Simulation summary

hafnium digermanide (space group Cmcm, #63) was studied in DFT-LDA, where its volume equals 17.0 Å³ per atom. In experiments on it, the volume is 18.03 Å³/atom (diffraction).
Within PET-MAD-S 1.6 (machine-learned potential), AlCuRu (space group P4/nmm, #129) is found to have a volume of 12.8 Å³ per atom.
Within GFN1-xTB (tight binding), Sn2Ge3 (space group R3m) is found to have a volume of 27.5 Å³ per atom.
AlInScTi (space group I4/mmm, #139) was studied in HSE06 hybrid DFT, where its volume equals 19.5 Å³ per atom.